{"compound": "Pb2SbNbO6", "space_group": "Amm2", "method": "PBEsol", "hole mass (harmonic mean over directions) [m_e]": 0.470}
{"compound": "MgTi2S2Se2", "space_group": "C2/m", "method": "SevenNet-0 (machine-learned potential)", "lowest optical phonon at the zone centre (negative if imaginary) [cm⁻¹]": 69.45}
{"compound": "ordered Mg0.4Zn0.6O", "space_group": "R-3m", "system": "at 9 GPa", "method": "PBE", "calculated band gap [eV]": 1.9, "experiment": "Mg0.4Zn0.6O (alloy, wurtzite, P63mc): optical gap 4.35 eV (film, 298 K, approximate, excitonic absorption edge, barrier layers, optical transmittance)"}
{"compound": "MoS2", "system": "sheet", "method": "PBEsol", "lattice constant a [Å]": 3.140, "mean distance to the nearest neighbour [Å]": 2.391, "height between the outermost atoms [Å]": 3.118, "shortest distance from S to its first shell of neighbours [Å]": 2.391, "longest distance from S to its first shell of neighbours [Å]": 2.391}
{"compound": "NaCl-type TcN", "method": "PBE", "volume [Å³ per atom]": 10}
{"compound": "NaSi2N3", "space_group": "Cmc2_1", "system": "-2.4% uniaxial strain along [010], other dimensions held", "method": "PBE", "calculated band gap [eV]": 4.6}
{"compound": "lead hafnium oxide PbHfO3", "space_group": "I4/m", "system": "+1% biaxial strain in the (001) plane", "method": "MACE-MPA-0 (machine-learned potential)", "volume [Å³ per atom]": 18, "experiment": "unstrained PbHfO3 (Pbam): volume 14.12 Å³/atom (diffraction)"}
{"compound": "lead niobium zirconium oxide Pb2NbZrO6", "space_group": "P4/mmm", "method": "PBE", "lattice constant a [Å]": 4.136, "lattice constant c [Å]": 8.280, "density [g/cm³]": 8.142, "mean distance to the nearest neighbour [Å]": 2.223, "shortest distance from Pb to its first shell of neighbours [Å]": 2.922, "longest distance from Pb to its first shell of neighbours [Å]": 2.930}
{"compound": "ordered Ge0.5SiSn0.5C", "space_group": "Imm2", "method": "r²SCAN", "remark": "doubtful: it includes the strain energy of another functional's geometry", "energy of formation [eV per atom]": 0.3}
{"compound": "Li-Gd-Zn-In compound LiGd2ZnIn2", "space_group": "P-6m2", "method": "WC", "density of states within about 0.2 eV of the Fermi level [states/eV per atom]": 0.613, "spin polarisation near the Fermi level [%]": -26.97, "largest spin moment on one atom [μB]": 7.533}
{"compound": "B3NPAs", "space_group": "Cm", "system": "at 2.5 GPa", "method": "PBEsol", "longest distance from As to its first shell of neighbours [Å]": 2.075, "change in volume [%]": -1.342}
{"compound": "SnPtS2Se2", "space_group": "P2/m", "method": "rev-vdW-DF2", "remark": "doubtful: it includes the strain energy of another functional's geometry", "energy of formation [eV per atom]": -0.5}
{"compound": "GeSi3O8", "space_group": "P2/m", "method": "PET-MAD-S 1.6 (machine-learned potential)", "volume [Å³ per atom]": 8}
{"compound": "tin gallium telluride Sn2Ga2Te5", "space_group": "P-3m1", "system": "on the lattice of Ge2Ga2Te5", "method": "LDA", "remark": "doubtful", "density of states within about 0.2 eV of the Fermi level [states/eV per atom]": 0.436}
{"compound": "BaHfGe2Cl", "space_group": "Cc", "system": "-2.4% uniaxial strain along [100]", "method": "PBE", "density of states within about 0.2 eV of the Fermi level [states/eV per atom]": 0.447, "energy relative to the unstrained cell [meV/atom]": 2.630, "uniaxial stress, positive in tension [GPa]": -1.133}
{"compound": "barium iron titanium oxide BaFe2TiO6", "space_group": "R3", "system": "-1% uniaxial strain along [0001]", "method": "PBEsol", "hole mass (harmonic mean over directions) [m_e]": 1.693, "largest spin moment on one atom [μB]": 3.605, "energy relative to the unstrained cell [meV/atom]": 0.734, "uniaxial stress, positive in tension [GPa]": -1.842}
{"compound": "CdZnSn2O6", "space_group": "R3", "system": "-0.5% uniaxial strain along [11-20]", "method": "r²SCAN", "volume [Å³ per atom]": 12}
{"compound": "Te-I", "method": "TPSS", "lowest optical phonon at the zone centre (negative if imaginary) [cm⁻¹]": 85.90}
{"compound": "cobalt palladium silicide CoPdSi2", "space_group": "P2_1", "system": "-4.5% biaxial strain in the (001) plane", "method": "revTPSS", "density of states within about 0.2 eV of the Fermi level [states/eV per atom]": 0.386}
{"compound": "yttrium scandium nitride YSc4N5", "space_group": "I4/m", "method": "PBEsol", "lattice constant a [Å]": 7.190, "lattice constant c [Å]": 4.567, "density [g/cm³]": 4.765, "mean distance to the nearest neighbour [Å]": 2.210}
{"compound": "La-In compound LaIn3", "space_group": "Pm-3m", "method": "PET-OMAD-S (machine-learned potential)", "lowest optical phonon at the zone centre (negative if imaginary) [cm⁻¹]": 72.27}
{"compound": "Na3As-type Rb3Sb", "system": "-3% uniaxial strain along [1-100]", "method": "PBEsol", "energy relative to the unstrained cell [meV/atom]": 2.289, "uniaxial stress, positive in tension [GPa]": -0.525}
{"compound": "ordered BaZr0.5Ti0.5O3", "space_group": "I4mm", "system": "on the lattice of Pb2ZrTiO6", "method": "HSE06", "calculated smallest direct gap [eV]": 3.918}
{"compound": "ordered CaTe0.5Se0.5", "space_group": "P4mm", "system": "P4mm order with 33% unlike pairs", "method": "PBEsol", "calculated band gap [eV]": 1.4}